Calculated properties

GaAl$_{2}$P$_{3}$ (space group No. 44)
functional: r2SCAN
remark: doubtful: it includes the strain energy of another functional's geometry
formation energy: -0.67 eV per atom

CdZnS$_{2}$(11$\bar{2}$0) surface (space group No. 160), 7.9 Å thick film
functional: LDA
electron affinity: 4.18 eV

K$_{2}$MgMnF$_{6}$(110) surface (space group No. 12), 12.4 Å thick film
functional: r2SCAN
largest spin moment on one atom: 4.208 μB

K2MgCrF6 (space group I4/mmm)
functional: HSE06
remark: doubtful: it includes the strain energy of another functional's geometry
energy of mixing from KCrF3 and KMgF3 in the C2/m structure: 5.317 meV/atom

InAl2P3 (space group P3m1)
functional: PBE
theoretical smallest direct gap: 1.928 eV

boron nitride (space group No. 42), sheet, 2 monolayers
functional: r²SCAN+rVV10
theoretical smallest direct gap: 5.005 eV
lab value: BN (hexagonal (h-BN), P63/mmc): smallest direct gap = 6.45 eV (film, doped, 300 K, photocurrent excitation spectroscopy)

indium sulphide(10$\bar{1}$1) surface (space group No. 167), 11.0 Å thick film
functional: HSE06@PBE
electron affinity: 5.21 eV

B2 TiFe(110) surface, 12.4 Å thick film
functional: WC
work function: 4.51 eV